According to r2SCAN+U, PbNiF6 (R-3) (at 300 K) has a frequency below which heat is carried (50%) of 46 cm-1 and a frequency below which heat is carried (90%) of 89 cm-1.

At the DFT (r2SCAN) level, γ-Y₂Si₂O₇ (#14) (300 K) shows a lattice thermal conductivity of 5.8 W/(m K), an isotopically pure lattice thermal conductivity of 5.8 W/(m K), a lattice thermal conductivity in 100 nm grains of 4.0 W/(m K), a lattice thermal diffusivity of 2.6 mm²/s, an isochoric heat capacity of 2.20 MJ/(m³ K) and a heat capacity weighted anharmonic linewidth percent of frequency of 1.8. As measured, Y2Si2O7 (C2/m) has a thermal conductivity of 6.5 W/(m K) (polycrystal, 295 K, TDTR on single grains).